DFT results

Cr2MgO4 in I4_1/amd, neutral chromium antisite on the magnesium site (Cr_Mg), 28-atom cell
functional: DFT (PBE)
calculated maximum bandgap in the neighbourhood of the Fermi energy: 0.250 eV
calculated energy gap between occupied and unoccupied states: 0.000 eV
expt.: Cr2MgO4 (Fd-3m): band gap 3.1 eV (nanostructure)

PbGeSTe in R3m, substitutional bismuth impurity at the lead site (Bi_Pb), 1 in 7
functional: SCAN
calculated maximum bandgap in the neighbourhood of the Fermi energy: 0.502 eV
calculated energy gap between occupied and unoccupied states: 0.000 eV

cubic BAs
functional: HSE06@PBE
calculated maximum bandgap in the neighbourhood of the Fermi energy: 1.834 eV
calculated energy gap between occupied and unoccupied states: 1.834 eV
expt.: band gap 1.8 eV (approximate value)

Zn3SSe2 in P6_3mc, neutral sulfur antisite on the selenium site (S_Se) (site 1 of 2), 36-atom cell
functional: PBE+D3(BJ)
calculated maximum bandgap in the neighbourhood of the Fermi energy: 1.406 eV
calculated energy gap between occupied and unoccupied states: 1.406 eV

BiAgCs2F6 in Fm-3m, substitutional indium impurity at the silver site (In_Ag), 1 in 4
functional: PBE0
calculated maximum bandgap in the neighbourhood of the Fermi energy: 3.570 eV
calculated energy gap between occupied and unoccupied states: 3.570 eV

ordered Al0.75Ga0.25N in Pm-3m, substitutional magnesium impurity at the gallium site (Mg_Ga), 1 in 4
functional: DFT (PBEsol)
calculated maximum bandgap in the neighbourhood of the Fermi energy: 3.247 eV
calculated energy gap between occupied and unoccupied states: 0.000 eV
expt.: Al0.75Ga0.25N (alloy, wurtzite, P63mc): band gap 5.25 eV (film, 300 K, deep-UV photoluminescence)

In2ScYN4 in R-3m, substitutional gallium impurity at the scandium site (Ga_Sc), 1 in 4
functional: HSE03
calculated maximum bandgap in the neighbourhood of the Fermi energy: 1.332 eV
calculated energy gap between occupied and unoccupied states: 1.332 eV

KBa2AsBr2 in Amm2
functional: HSE06+D3(BJ)-ATM
calculated maximum bandgap in the neighbourhood of the Fermi energy: 1.686 eV
calculated energy gap between occupied and unoccupied states: 1.686 eV

Cs2SnI6 in Fm-3m
functional: rSCAN
calculated maximum bandgap in the neighbourhood of the Fermi energy: 2.425 eV
calculated energy gap between occupied and unoccupied states: 0.469 eV

WMgSr2O6 in I4/m
functional: HSE06@PBE
calculated maximum bandgap in the neighbourhood of the Fermi energy: 4.938 eV
calculated energy gap between occupied and unoccupied states: 4.938 eV
expt.: band gap 3.6 eV (powder, diffuse reflectance)

TaLaBa2O6 in R-3, neutral oxygen vacancy (V_O), 30-atom cell
functional: DFT (PBE)
calculated maximum bandgap in the neighbourhood of the Fermi energy: 2.722 eV
calculated energy gap between occupied and unoccupied states: 0.305 eV

α-quartz GeO2, substitutional nitrogen impurity at the oxygen site (N_O), 5.56% N
functional: optB88-vdW
calculated maximum bandgap in the neighbourhood of the Fermi energy: 1.415 eV
calculated energy gap between occupied and unoccupied states: 1.147 eV
expt.: undoped GeO2 (hexagonal, quartz type, P3121): band gap 6.6 eV

W2Mo2Se3Te5 in P3m1
functional: HSE06@PBE
calculated maximum bandgap in the neighbourhood of the Fermi energy: 0.931 eV
calculated energy gap between occupied and unoccupied states: 0.931 eV

HgCsF3 in P4/mmm, neutral hydrogen interstitial defect (H_i), under +2% of biaxial strain in the (001) plane, 30-atom cell
functional: DFT (r2SCAN)
calculated maximum bandgap in the neighbourhood of the Fermi energy: 1.079 eV
calculated energy gap between occupied and unoccupied states: 1.079 eV

BaSi6N8 in Imm2, substitutional carbon impurity at the nitrogen site (C_N) (site 1 of 3), 12.5% C
functional: r²SCAN+D4
calculated maximum bandgap in the neighbourhood of the Fermi energy: 2.330 eV
calculated energy gap between occupied and unoccupied states: 0.609 eV

Li2Se in Immm, under +0.5% of biaxial strain in the (110) plane
functional: r²SCAN+D3(BJ)
calculated maximum bandgap in the neighbourhood of the Fermi energy: 3.484 eV
calculated energy gap between occupied and unoccupied states: 3.484 eV